crystal & symmetry & system & method & remark & result & experiment \\
\hline
orthorhombic Mg$_{2}$CdZn$_{2}$O$_{5}$ (magnesium cadmium zinc oxide) & Imm2, no. 44 & mercury at the zinc position (site 1 of 2), on 1 of 10 sublattice sites & HSE06 & - & lattice constant a 3.315 Å; cell parameter along the b axis 3.320 Å; unit cell dimension c 23.36 Å; mean distance between the dopant and its 4 nearest neighbours 2.237 Å; lattice volume change on a per-atom basis 1.522 % & - \\
L11 PdAg & R$\bar{3}$m, no. 166 & - & r²SCAN & - & electronic DOS in a window of about ±0.4 eV centered on the Fermi energy 0.436 states/eV per atom & - \\
trigonal magnesium iodide (MgI$_{2}$) & P3m1, no. 156 & selenium at the iodine position (site 3 of 6), on 1 of 24 sublattice sites & r2SCAN+D4 & - & substitution energy 1.88 eV & - \\
KCuFCl2 & I4/mcm & Br substituting for Cl, 1 in 12 & PBEsol & - & electronic DOS in a window of about ±0.4 eV centered on the Fermi energy 0.252 states/eV per atom & - \\
gamma′-trinickel aluminide & - & - & AM05 & - & electronic DOS in a window of about ±0.4 eV centered on the Fermi energy 1.010 states/eV per atom; spin polarization around the Fermi energy -22.49 %; maximum local spin moment 0.225 Bohr magnetons & ordered moment 0.075 μB (cubic Cu3Au type (L1_2), for Ni, magnetisation) \\
trigonal Ti$_{3}$Co$_{2}$Cu intermetallic & P$\bar{3}$m1, no. 164 & (10$\bar{1}$0) slab, 10.9-Å-thick slab & r²SCAN & doubtful & surface energy per unit area 2.45 J/m2 & - \\
orthorhombic CaRhBi intermetallic & Pnma, no. 62 & - & PBEsol & - & electronic DOS in a window of about ±0.4 eV centered on the Fermi energy 0.601 states/eV per atom & - \\
hexagonal HfZrMoN$_{3}$ (hafnium zirconium molybdenum nitride) & P6$_{3}$mc, no. 186 & - & vdW-DF3-opt2 & - & electronic DOS in a window of about ±0.4 eV centered on the Fermi energy 0.467 states/eV per atom & - \\